Computed values

At the PET-OMat-S (machine-learned potential) level, ordered CoGe0.5Si0.5 in #4 shows a volume per atom of 12 Å^3/atom.
According to PBEsol, In3P2As in #44 has a volume per atom of 26 Å^3/atom.
Experiment gives Ca3NP (Pm-3m) a volume of 21.16 Å³/atom (diffraction). According to PBEsol, Ca3NP in #221 has a volume per atom of 20 Å^3/atom.
At the LDA level, ordered Al0.75Ga0.25P0.75As0.25 in #8 shows a volume per atom of 21 Å^3/atom.
According to MACE-MPA-0 (machine-learned potential), NaBiTi2O6 in R3 has a volume per atom of 12 Å^3/atom.
At the r2SCAN level, PdTeSe in #156 shows a volume per atom of 23 Å^3/atom.
According to MACE-MPA-0 (machine-learned potential), rutile-type RhO2 has a volume per atom of 11 Å^3/atom.
According to MACE-MPA-0 (machine-learned potential), PdNi in #166 has a volume per atom of 13 Å^3/atom.
According to LDA, ordered YScAl0.5In0.5N3 in #10 has a volume per atom of 12 Å^3/atom.
According to SevenNet-l3i5 (machine-learned potential), ordered Hf0.5Ti0.5Si2 in #38 has a volume per atom of 15 Å^3/atom.
According to PBE+D4, ordered Al0.5In0.5Sb in #115 has a volume per atom of 32 Å^3/atom.
At the PET-OMAD-S (machine-learned potential) level, Ca2GaSb in #38 shows a volume per atom of 27 Å^3/atom.
Experiment gives ZrO2 (Pca21) a volume of 11.28 Å³/atom (diffraction). At the MACE-MPA-0 (machine-learned potential) level, ZrO2 in #29 shows a volume per atom of 12 Å^3/atom.
At the PBE level, ordered Pb2Sn0.5Ge0.5 in #123 shows a volume per atom of 33 Å^3/atom.
At the PBEsol level, ordered HgS0.5Te0.5 in #156 shows a volume per atom of 30 Å^3/atom.
When TiFeO3 (R-3) is measured, the volume is 10.53 Å³/atom (diffraction). At the MACE-MPA-0 (machine-learned potential) level, ilmenite TiFeO3 in #148 shows a volume per atom of 11 Å^3/atom.
At the PBE level, Mn3Co3AsSb2 in #189 shows a volume per atom of 15 Å^3/atom.
According to PBEsol, W5Mo2 in #12 has a volume per atom of 16 Å^3/atom.
When K2TiF6 (P-3m1) is measured, the volume is 14.63 Å³/atom (diffraction). According to PET-MAD-S 1.6 (machine-learned potential), K2TiF6 in #164 has a volume per atom of 14 Å^3/atom.
When NaSb (P21/c) is measured, the volume is 29.80 Å³/atom (diffraction). At the PBE level, NaSb in #14 shows a volume per atom of 30 Å^3/atom.
According to Stillinger-Weber (force field), ordered Cd0.6Zn0.4S0.6Se0.4 in #160 has a volume per atom of 24 Å^3/atom.
When CaS (Fm-3m) is measured, the volume is 23.03 Å³/atom (diffraction). According to PBEsol, rock-salt CaS in #225 has a volume per atom of 22 Å^3/atom.
At the PET-MAD-S 1.6 (machine-learned potential) level, Mg2ZnS3 in P-3m1 shows a volume per atom of 17 Å^3/atom.
Experiment gives SiO2 (P3221) a volume of 12.56 Å³/atom (298 K, diffraction). According to BKS (force field), SiO2 in I-4 (remark: doubtful) has a volume per atom of 15 Å^3/atom.
At the vdW-DF-cx level, ordered Ga0.5Al0.25In0.25As0.25Sb0.75 in #8 shows a volume per atom of 29 Å^3/atom.
When Mo3Se4 (R-3) is measured, the volume is 21.06 Å³/atom (diffraction). At the PBE+D3(BJ) level, Mo3Se4 in #166 shows a volume per atom of 18 Å^3/atom.
At the SevenNet-0+D3(BJ) (machine-learned potential) level, ordered In0.5Ga0.5S in #186 shows a volume per atom of 24 Å^3/atom.
According to PBE+D3(BJ), AsP in #160 has a volume per atom of 18 Å^3/atom.
At the GFN1-xTB (tight binding) level, GeSi2N4 in Fd-3m shows a volume per atom of 9 Å^3/atom.
At the r2SCAN level, Al2TaNbO8 in Cm shows a volume per atom of 12 Å^3/atom.
As measured, VCo2Sn (Fm-3m) has a volume of 13.46 Å³/atom (diffraction). At the PBEsol level, full-Heusler VCo2Sn shows a volume per atom of 13 Å^3/atom.
As measured, BaHgO2 (P6322) has a volume of 20.59 Å³/atom (diffraction). At the PBE level, BaHgO2 in R-3m shows a volume per atom of 25 Å^3/atom.